Simulation summary

formula; space group; case; theory; remark; result; lab value
Ga2TeS; P-6m2; -1.5% (0001) biaxial strain; HSE06; -; calculated smallest direct gap 0.698 eV; -
W4Se7Te; P3m1; -; HSE06@PBE; -; calculated band gap 1.10 eV; -
SrSc2NbO6; R32; at 3 gigapascals; PBEsol; -; volume 12.2 Å³ per atom; -
CuAu-ordered CuInTe2; -; at 2 gigapascals; LDA; doubtful: the gap is so narrow that the bands may be crossed or inverted; calculated smallest direct gap 0.039 eV; CuInTe2 (I-42d) at ambient pressure: band gap 0.95 eV
PtPd2NiGe4; Pm; -2.25% (001) biaxial strain; PBE; -; "density of states within about 0.2 eV of the Fermi level 0.357 states/eV per atom; energy relative to the unstrained cell 8.827 meV/atom; mean in-plane stress, positive in tension -3.980 GPa"; -
LiBiTi2O6; P4/mmm; -; PBE; -; volume 11.8 Å³ per atom; -
VPtTe4; P2/m; -; PBE+D3(BJ); -; net moment 0.27 μB per atom; -
BeCd2Te3; P3m1; -; PET-OMat-S (machine-learned potential); -; lowest optical phonon at the zone centre (negative if imaginary) 27.78 cm⁻¹; -
Sn3Ge3N8; R-3m; -; SevenNet-0 (machine-learned potential); without LO-TO splitting; top optical phonon 738 cm⁻¹; -
TaNbO5; Cm; -2.25% biaxial strain in the (001) plane, other dimensions held; r2SCAN; -; "mean distance to the nearest neighbour 1.844 Å; shortest distance from Ta to its first shell of neighbours 1.820 Å; longest distance from Ta to its first shell of neighbours 2.051 Å"; -
Sn5Ge11; Pmm2; -0.75% (010) biaxial strain; MACE-MPA-0 (machine-learned potential); -; volume 26.5 Å³ per atom; -
MgAg2Al; Fm-3m; -; PBEsol; -; energy of formation -0.21 eV per atom; -
tetragonal Mo2N; -; +1.5% axial strain in the [100] direction; MACE-MPA-0 (machine-learned potential); -; volume 12.4 Å³ per atom; unstrained Mo2N (I41/amd): volume 11.76 Å³/atom (diffraction)
Sr2PtTeO6; I4/m; under biaxial strain of +1.5% in the (100) plane, other dimensions fixed; PBE; doubtful; energy relative to the unstrained cell 5.642 meV/atom; -
Sb4Se3Te3; -; 2D slab; PBEsol; doubtful; ionization potential 4.89 eV; -
chalcopyrite CuInSe2; I-42d; +1.5% shear, axes [100] and [001]; r2SCAN; -; "mean distance to the nearest neighbour 2.470 Å; shortest distance from Cu to its first shell of neighbours 2.421 Å; longest distance from Cu to its first shell of neighbours 2.425 Å"; -
Ba3ZrHf2O9; P4/mmm; -; MACE-MPA-0 (machine-learned potential); -; volume 15.1 Å³ per atom; -
TaVO4; Pmmm; -; PBEsol; -; energy of formation -2.60 eV per atom; -
TaWMoAs3; P-6m2; -; PBE; doubtful: it includes the strain energy of another functional's geometry; energy of formation -0.16 eV per atom; -
orthorhombic ZnSiN2; -; +1.5% axial strain in the [100] direction; mBJ; -; mean electron mass 0.35 electron masses; -
CaNi4O8; R-3m; -3.6% biaxial strain in the (0001) plane, other dimensions held; PBE; -; "mean distance to the nearest neighbour 1.919 Å; shortest distance from Ni to its first shell of neighbours 1.877 Å; longest distance from Ni to its first shell of neighbours 1.943 Å"; -
W2ZrTiN4; Pmm2; -; PET-OMat-S (machine-learned potential); -; lowest optical phonon at the zone centre (negative if imaginary) -156.8 cm⁻¹; -
L12 NbZn3; -; -; PBEsol; -; bulk modulus 139 GPa; -
Mg2ZnO3; I4/mmm; -0.8% uniaxial strain along [100]; rigid-ion Morse (force field); without LO-TO splitting; top optical phonon 653 cm⁻¹; -
Mo3Ru4NiB2; P4/mbm; -; PBE; -; net moment 0.00 μB per atom; -
C1b MnPtSn; -; at 12 gigapascals; PBEsol; -; calculated band gap 0.00 eV; -
SiGe3; P63mc; -; PBEsol; -; energy of formation 0.01 eV per atom; -
HfTi5C3N3; Cm; -; PET-MAD-S 1.6 (machine-learned potential); -; lowest optical phonon at the zone centre (negative if imaginary) 144.7 cm⁻¹; -
ZrCoBi; F-43m; -1.5% axial strain in the [110] direction; PBEsol; -; static permittivity 29.0; -
AgIn4AuSn4; C2; +0.8% (010) biaxial strain; PBE; doubtful; density of states within about 0.2 eV of the Fermi level 0.454 states/eV per atom; -
Nb2CN; R-3m; -; PBEsol; -; density of states within about 0.4 eV of the Fermi level 0.324 states/eV per atom; -
PtAu; P-6m2; -0.5% axial strain in the [0001] direction; PET-OMat-S (machine-learned potential); -; volume 16.7 Å³ per atom; -